Q: What does PBEsol give for orthorhombic PdSn (biaxial ε∥ = +1%, (010) plane)?
A: The lattice constant a is 6.187 Å, the lattice constant b is 3.876 Å, the lattice constant c is 6.353 Å, the density is 9.816 g/cm³, the mean distance to the nearest neighbour is 2.660 Å and the shortest distance from Sn to its first shell of neighbours is 2.660 Å.
Measurements on PdSn (Pnma) find a = 6.13, b = 3.87, c = 6.32 Å (diffraction, on the paper's own axes).

Q: What does PBE give for MgZn3S4 [No. 215] (biaxial ε∥ = -1.5%, (111) plane)?
A: The lattice constant a is 5.472 Å, the density is 3.535 g/cm³, the mean distance to the nearest neighbour is 2.357 Å, the shortest distance from Zn to its first shell of neighbours is 2.348 Å, the longest distance from Zn to its first shell of neighbours is 2.363 Å and the strain normal to the (111) plane is 1.034 %.

Q: What does r2SCAN give for RuIrO4 [No. 14] (biaxial ε∥ = -1.5%, (001) plane)?
A: The lattice constant a is 4.800 Å, the lattice constant b is 4.800 Å, the lattice constant c is 4.938 Å, the density is 10.43 g/cm³, the mean distance to the nearest neighbour is 1.972 Å and the shortest distance from O to its first shell of neighbours is 1.966 Å.

Task: estimate the PBEsol result for Li3Cu4NbO8 [No. 12] (uniaxial strain ε = +1.2% along [001]).
Answer: lattice constant a 10.84 Å, lattice constant b 5.642 Å, lattice constant c 5.899 Å, density 5.361 g/cm³, mean distance to the nearest neighbour 1.987 Å and shortest distance from O to its first shell of neighbours 1.948 Å

Task: estimate the r2SCAN result for AgCu2In [F-43m] (at 6 GPa).
Answer: lattice constant a 6.186 Å, density 9.817 g/cm³, mean distance to the nearest neighbour 2.678 Å and mean distance from the In site to its 8 nearest neighbours 2.678 Å

Q: What does PBEsol give for rutile-type tungsten(IV) oxide (biaxial ε∥ = -1.2%, (001) plane)?
A: The lattice constant a is 4.907 Å, the lattice constant c is 2.699 Å, the density is 11.03 g/cm³, the mean distance to the nearest neighbour is 1.951 Å, the shortest distance from O to its first shell of neighbours is 1.951 Å and the longest distance from O to its first shell of neighbours is 2.032 Å.
Experimentally, unstrained WO2 (monoclinic, P21/c) has a density of 10.82 g/cm³ (X-ray density).

Q: What does PBEsol give for Nb3Al3C5 [P63/mmc] (at 5 GPa)?
A: The lattice constant a is 3.226 Å, the lattice constant c is 26.43 Å, the density is 5.854 g/cm³, the mean distance to the nearest neighbour is 2.071 Å and the mean distance from the Nb site to its 6 nearest neighbours is 2.274 Å.

Task: estimate the PBE result for Y8CoIn3 [No. 186].
Answer: lattice constant a 10.39 Å and lattice constant c 7.054 Å
In experiments on it, a = 10.368, c = 7.007 Å (X-ray powder diffraction).

Task: estimate the PBE+U result for RbLaMnO3 [No. 12].
Answer: lattice constant a 13.99 Å, lattice constant b 4.065 Å, lattice constant c 7.750 Å and β of the conventional cell 104.3 °

Q: What does PBEsol give for Cd4SSeTe2 [No. 6] (biaxial ε∥ = -3%, (001) plane)?
A: The lattice constant a is 6.984 Å, the lattice constant b is 4.268 Å, the lattice constant c is 7.865 Å, the density is 5.779 g/cm³, the mean distance to the nearest neighbour is 2.604 Å and the shortest distance from Te to its first shell of neighbours is 2.741 Å.

Task: estimate the rVV10 result for PtMo3Te8 [No. 25] (biaxial ε∥ = +1.5%, (010) plane).
Answer: lattice constant a 3.665 Å, lattice constant b 13.95 Å, lattice constant c 6.419 Å, density 7.608 g/cm³, mean distance to the nearest neighbour 2.773 Å and shortest distance from Mo to its first shell of neighbours 2.757 Å

Task: estimate the PBEsol result for CuSnO2 [No. 74] (biaxial ε∥ = +2%, (100) plane).
Answer: lattice constant a 5.291 Å, lattice constant b 5.518 Å, lattice constant c 9.457 Å, density 5.154 g/cm³, mean distance to the nearest neighbour 2.014 Å and shortest distance from O to its first shell of neighbours 1.938 Å

Task: estimate the LDA result for a 2D slab of SnSb2Se2Te2.
Answer: lattice constant a 4.145 Å, mean distance to the nearest neighbour 2.902 Å and height between the outermost atoms 10.46 Å

Q: What does r2SCAN give for Ti3AlC2 [P63/mmc] (-3% biaxial strain in the (0001) plane)?
A: The lattice constant a is 2.980 Å, the lattice constant c is 18.89 Å, the density is 4.449 g/cm³, the mean distance to the nearest neighbour is 2.204 Å, the shortest distance from Al to its first shell of neighbours is 2.879 Å and the longest distance from Al to its first shell of neighbours is 2.980 Å.
Measurements on unstrained Ti3AlC2 (P63/mmc) find a = 3.07, c = 18.58 Å (polycrystal) and a density of 4.24 g/cm³ (ceramic).

Q: What does r2SCAN+D3(BJ) give for ScSbSeTe2 [No. 11] (biaxial ε∥ = -4.5%, (001) plane)?
A: The lattice constant a is 7.052 Å, the lattice constant b is 3.868 Å, the lattice constant c is 10.84 Å, the density is 5.793 g/cm³, the mean distance to the nearest neighbour is 2.751 Å and the shortest distance from Sc to its first shell of neighbours is 2.671 Å.

Task: estimate the PBEsol result for Ba2SrTi3O9 [No. 8] (biaxial ε∥ = +1.5%, (001) plane).
Answer: lattice constant a 5.707 Å, lattice constant b 17.07 Å, lattice constant c 3.910 Å, density 5.668 g/cm³, mean distance to the nearest neighbour 2.056 Å and shortest distance from Ba to its first shell of neighbours 2.752 Å

Q: What does PBEsol give for CdMnZnS3 [No. 44] (biaxial ε∥ = -1.5%, (001) plane)?
A: The lattice constant a is 3.811 Å, the lattice constant b is 3.828 Å, the lattice constant c is 17.15 Å, the density is 4.365 g/cm³, the mean distance to the nearest neighbour is 2.356 Å and the shortest distance from Zn to its first shell of neighbours is 2.320 Å.

Task: estimate the PBEsol result for GdGaAl2O6 [Cm].
Answer: lattice constant a 13.82 Å, lattice constant b 3.001 Å, lattice constant c 5.712 Å, density 5.552 g/cm³, mean distance to the nearest neighbour 1.860 Å and β of the conventional cell 107.9 °

Q: What does PBEsol give for Pt4GeSi [C2/m]?
A: The lattice constant a is 7.262 Å, the lattice constant b is 3.936 Å, the lattice constant c is 7.262 Å, the density is 15.44 g/cm³, the mean distance to the nearest neighbour is 2.453 Å and the β of the conventional cell is 114.0 °.

Q: What does r2SCAN give for W2MoO9 [No. 123] (pressure: 4 GPa)?
A: The lattice constant a is 3.784 Å, the lattice constant c is 11.35 Å, the density is 6.210 g/cm³, the mean distance to the nearest neighbour is 1.890 Å, the shortest distance from W to its first shell of neighbours is 1.892 Å and the longest distance from W to its first shell of neighbours is 1.896 Å.

Q: What does PBE give for In3AlAs4 [No. 25]?
A: The lattice constant a is 4.281 Å, the lattice constant b is 8.568 Å, the lattice constant c is 6.061 Å, the density is 5.013 g/cm³ and the mean distance to the nearest neighbour is 2.577 Å.

Q: What does PBEsol give for In5BN4P2 [P3m1] (-2% biaxial strain in the (0001) plane)?
A: The lattice constant a is 3.475 Å, the lattice constant c is 18.24 Å, the density is 6.120 g/cm³, the mean distance to the nearest neighbour is 2.062 Å, the shortest distance from N to its first shell of neighbours is 1.545 Å and the longest distance from N to its first shell of neighbours is 2.164 Å.

Q: What does PBE give for Pb2HfZrO6 [R3m] (at 1.5 GPa)?
A: The lattice constant a is 5.887 Å, the lattice constant c is 14.65 Å, the density is 8.839 g/cm³, the mean distance to the nearest neighbour is 2.123 Å, the shortest distance from Zr to its first shell of neighbours is 2.044 Å and the longest distance from Zr to its first shell of neighbours is 2.186 Å.

Q: What does PBE give for LiAgB2Si2 [No. 164]?
A: The lattice constant a is 3.436 Å, the lattice constant c is 8.008 Å, the density is 3.905 g/cm³ and the mean distance to the nearest neighbour is 2.253 Å.

Q: What does PBEsol give for LuAuSn [No. 186] (pressure: 4.5 GPa)?
A: The lattice constant a is 4.549 Å, the lattice constant c is 7.060 Å, the density is 12.88 g/cm³, the mean distance to the nearest neighbour is 2.780 Å, the shortest distance from Sn to its first shell of neighbours is 2.719 Å and the longest distance from Sn to its first shell of neighbours is 3.263 Å.

Task: estimate the PBE result for Ag6AlSb [Pmm2].
Answer: lattice constant a 4.778 Å, lattice constant b 6.039 Å, lattice constant c 5.145 Å, density 8.903 g/cm³, mean distance to the nearest neighbour 2.898 Å and shortest distance from Al to its first shell of neighbours 2.883 Å

Task: estimate the PBE result for MgCr2O4 [Fd-3m] (remark: not the ground state).
Answer: lattice constant a 8.425 Å, density 4.271 g/cm³ and mean distance to the nearest neighbour 2.001 Å
When it is measured, a = 8.32 Å (H1_1 (spinel type), diffraction) and the density is 4.43 g/cm³ (spinel, calculated X-ray density).

Task: estimate the PBE result for ErNiSn [No. 62].
Answer: lattice constant a 7.060 Å, lattice constant b 4.435 Å and lattice constant c 7.656 Å
As measured, it has a = 7.035, b = 4.437, c = 7.641 Å (diffraction, on the paper's own axes).

Q: What does r2SCAN give for BaSr2Ti3O9 [P-3m1] (-0.5% biaxial strain in the (0001) plane)?
A: The lattice constant a is 5.549 Å, the lattice constant c is 6.844 Å, the density is 5.460 g/cm³, the mean distance to the nearest neighbour is 2.124 Å, the shortest distance from O to its first shell of neighbours is 1.964 Å and the longest distance from O to its first shell of neighbours is 1.971 Å.

Task: estimate the r2SCAN result for CuZnSe2 [No. 160].
Answer: lattice constant a 3.915 Å, lattice constant c 19.38 Å, density 5.557 g/cm³, mean distance to the nearest neighbour 2.397 Å, shortest distance from Cu to its first shell of neighbours 2.376 Å and longest distance from Cu to its first shell of neighbours 2.410 Å

Task: estimate the LDA result for YIr2Si2 [No. 139].
Answer: lattice constant a 4.013 Å, lattice constant c 9.839 Å, density 11.10 g/cm³, mean distance to the nearest neighbour 2.515 Å, shortest distance from Si to its first shell of neighbours 2.374 Å and longest distance from Si to its first shell of neighbours 2.384 Å
When it is measured, a = 4.048 Å (ThCr2Si2-type (low-temperature polymorph), 300 K, powder XRD).

Task: estimate the PBEsol result for Au2P3 [C2/m] (-1.6% uniaxial strain along [010]).
Answer: lattice constant a 5.859 Å, lattice constant b 14.30 Å, lattice constant c 4.725 Å, density 8.643 g/cm³, mean distance to the nearest neighbour 2.257 Å and shortest distance from Au to its first shell of neighbours 2.332 Å
When Au2P3 (C2/m) is measured, a = 5.863, b = 14.439, c = 4.674 Å (X-ray diffraction, on the paper's own axes).